Computed values

Crystal; Space group; Case; Functional; Remark; Result; expt.
SrCuNiP2; I-4m2; (100) face, 12.0 Å film; HSEsol; doubtful: it includes the strain energy of another functional's geometry; surface energy γ 1.2 J/m^2; -
Pt3Ni2Au; P4/mmm; -; PBEsol; -; "elastic tensor component C13 201.0 GPa; elastic tensor component C33 280.5 GPa; elastic tensor component C44 81.33 GPa; maximum atom-resolved spin moment 0.668 μB; Poisson's ratio (Voigt–Reuss–Hill average) 0.361; longitudinal sound velocity vl (polycrystalline) 4.332 km s⁻¹"; -
MnCo3Ga4; P4/mmm; Ir at the Co position (8-fold site), 1 in 12; r2SCAN+rVV10; doubtful; maximum atom-resolved spin moment 3.313 μB; -
ordered Rb3Ta0.5Nb0.5Se3Te; Cm; -; LDA; doubtful: it includes the strain energy of another functional's geometry; alloy formation enthalpy from the Cmc21 parent compounds Rb3NbSe3Te and Rb3TaSe3Te 0.025 meV atom⁻¹; -
yttrium monocarbide; C2/m; neutral H at an interstitial site, 24-atom cell, C-rich; r2SCAN+rVV10; -; E_f -1.2 eV; -
Nb5Ru3; P4/mmm; -; PET-OMAD-S (machine-learned potential); -; "Hill shear modulus 48.73 GPa; VRH Young's modulus 135.9 GPa; elastic tensor component C11 258.5 GPa; elastic tensor component C12 212.2 GPa; elastic tensor component C13 172.8 GPa; elastic tensor component C33 291.6 GPa"; -
MgTiIrAl; F-43m; -; LDA; -; theoretical lowest direct bandgap 1.242 eV; -
W2TiMoSi4; Pmm2; In at the Si position (next to 4 Mo, 6 Si and 2 W), 1 in 16; PBEsol; -; density of states within about 0.4 eV of the Fermi energy 0.533 states/eV per atom; -
ZrNbGe2Sb2; P4mm; neutral vacant Zr site, 24-atom cell; r2SCAN; -; "average outward movement of the atoms coordinating the defect site -0.033 Å; maximum host-atom displacement 0.157 Å"; -
IrBi2; C2/m; (001) face, 11.4 Å film; vdW-DF; doubtful: it includes the strain energy of another functional's geometry; surface energy γ 0.6 J/m^2; -
CaLa3Se4; Pm-3m; -; BEEF-vdW; -; density of states within about 0.4 eV of the Fermi energy 0.643 states/eV per atom; -
Nb2ZrCr; Cmmm; -; r2SCAN; -; theoretical band-gap energy 0.0 eV; -
beta-polonium; -; -; SG4; -; atomic volume 35 A^3/atom; volume = 36.61 Å³/atom (diffraction)
LaRhGa4SiGe; P4mm; -; SCAN; -; density of states within about 0.4 eV of the Fermi energy 0.323 states/eV per atom; -
Al6PAs5; P-4m2; neutral vacant Al site (site 1 of 3), 48-atom cell, from the pure elements; HSE06; doubtful: it includes the strain energy of another functional's geometry; E_f 5.4 eV; -
Hf4NbVGe4; P4/m; -; PET-OMat-S (machine-learned potential); -; E_f -0.6 eV atom⁻¹; -
YGe3; Cmcm; (100) face, 8.0 Å film; r2SCAN; -; workfunction 4.4 eV; -
ZrNiGe; P63mc; (10-10) face, 7.1 Å film; HSE06; doubtful: it includes the strain energy of another functional's geometry; surface energy γ 2.4 J/m^2; -
Ca2LaFeO6; R-3; neutral H at an interstitial site, 40-atom cell; r2SCAN; not the ground state; "total magnetization of the cell 13 μB; maximum atom-resolved spin moment 3.179 μB"; -
CaZnGe; P63/mmc; Ni at the Zn position, 1 in 8; PBEsol; -; density of states within about 0.4 eV of the Fermi energy 0.367 states/eV per atom; -
Ta2AlC MAX phase; -; (11-20) face, 7.7 Å film; vdW-DF3-opt1; doubtful: it includes the strain energy of another functional's geometry; surface energy γ 3.1 J/m^2; -
ordered In1.5Ga0.5NAs; Cm; -; PET-OMAD-S+D3(BJ) (machine-learned potential); -; lowest Γ-point phonon frequency excluding acoustic modes (imaginary reported as negative) 47.26 cm^-1; -
RuOsTe4; P2/m; (110) surface, 6.4 Å film; PET-OMAD-S (machine-learned potential); -; surface energy γ 0.7 J/m^2; -
YWB4; Pbam; (010) face, 5.8 Å film; r2SCAN; -; "average nearest-neighbor distance ⟨dNN⟩ 1.930 Å; extent of the slab's atomic coordinates along the surface normal 4.149 Å; smallest interatomic separation 1.676 Å"; -